Calculated properties

crystal & symmetry & system & functional & atomic volume [Å3/atom] & measured \\
\hline
NiHfSe$_{4}$ & Pnma, orthorhombic & - & r2SCAN+rVV10 & 22.1 & - \\
CrFe$_{3}$As$_{3}$ & C2/m, monoclinic & - & r2SCAN+rVV10 & 14.9 & - \\
Pb$_{2}$Ni$_{3}$O$_{9}$ & I23, cubic & - & DFT-r2SCAN & 11.6 & - \\
Rh$_{2}$TaSn & I4/mmm, tetragonal & - & DFT-r2SCAN & 16.1 & - \\
BaZn$_{4}$O$_{5}$ & C2, monoclinic & - & DFT-r2SCAN & 13.6 & - \\
Ru$_{3}$Si & Pmma, orthorhombic & - & DFT-r2SCAN & 13.0 & - \\
ZnGa$_{2}$SiO$_{6}$ & P2/m, monoclinic & - & DFT-r2SCAN & 10.3 & - \\
Fe$_{3}$V$_{2}$O$_{8}$ & Cmce, orthorhombic & - & r2SCAN+U & 11.4 & - \\
Nb$_{2}$OTe$_{2}$ & C2/m, monoclinic & - & r2SCAN+rVV10 & 21.9 & - \\
W$_{2}$FeB$_{6}$ & P6$_{3}$/mmc, hexagonal & - & DFT-r2SCAN & 9.0 & - \\
Al$_{2}$TiS$_{4}$ & P3m1, trigonal & - & r2SCAN+rVV10 & 18.4 & - \\
Tl$_{2}$O(O$_{2}$) & C2/m, monoclinic & - & DFT-r2SCAN & 22.3 & Tl2O(O2) (Ia-3): volume = 14.62 Å³/atom (diffraction) \\
MgMo$_{2}$O$_{7}$ & P2$_{1}$/c, monoclinic & - & r2SCAN+rVV10 & 14.9 & volume = 15.68 Å³/atom (diffraction) \\
MgInZrN3 & P2/c & - & DFT-r2SCAN & 11.8 & - \\
Mo4C3 & Pmn21 & no spin & DFT-r2SCAN & 11.3 & - \\
Li$_{2}$Ti$_{2}$Tc$_{2}$O$_{9}$ & P-3c1, trigonal & - & DFT-r2SCAN & 10.2 & - \\
YCrMoN$_{4}$ & P2$_{1}$/m, monoclinic & - & DFT-r2SCAN & 13.5 & - \\
Ti$_{3}$Mo & R-3m, rhombohedral & - & DFT-r2SCAN & 16.6 & - \\
BeCN$_{2}$ & R-3m, rhombohedral & - & DFT-r2SCAN & 8.1 & - \\
YBiCo2Se5 & P2_1/m & - & r2SCAN+rVV10 & 25.1 & - \\
Nb$_{2}$MoO$_{6}$ & P2$_{1}$/c, monoclinic & - & DFT-r2SCAN & 11.7 & - \\
NiSi$_{3}$ & R-3m, rhombohedral & - & DFT-r2SCAN & 14.2 & - \\
GaNbMoO$_{7}$ & P-3, trigonal & - & r2SCAN+rVV10 & 12.6 & - \\
RbAgSnBi2 & P-3m1 & - & DFT-r2SCAN & 35.7 & - \\